Simulation summary

1. Au3Cd in I4/mmm, +2% uniaxial strain along [110]: DFT (LDA) volume per atom 17.2 Å^3/atom; vs experiment: unstrained Au3Cd (P4/mmm): volume 17.46 Å³/atom (diffraction)
2. cubic SnFeBe4 in F-43m: BEEF-vdW volume per atom 10.1 Å^3/atom
3. CsRbMgI4 in Cmmm: B1WC computed bandgap energy 3.66 eV
4. hexagonal SnAl2GaLa2 in P-6m2, P-6m2-ordered, unlike-pair fraction 62%: PET-MAD-S 1.6 (machine-learned potential) volume per atom 25.6 Å^3/atom
5. hexagonal Sn2Hf in P6_422: DFT-PBEsol theoretical density 10.60 g/cm3, ⟨d_NN⟩ 2.979 Å, unit-cell edge length a 5.451 Å, unit-cell edge length c 7.596 Å, average Hf-site bond length (10 nearest neighbors) 3.080 Å; vs experiment: a = 5.487, c = 7.625 Å
6. monoclinic C4Te6 in P2_1/c: PBEsol0 computed minimum direct band gap 1.571 eV
7. orthorhombic CAuClSe in Cmcm: r²SCAN+D3(BJ) reciprocal of the direction-averaged inverse hole effective mass 1.109 mₑ
8. orthorhombic PtNa2S2 in Immm, +1.6% [010] uniaxial strain: DFT-PBEsol reciprocal of the direction-averaged inverse hole effective mass 1.099 mₑ, E_strained − E_unstrained 0.924 meV/atom, applied uniaxial stress (σ > 0 for tension) 1.084 GPa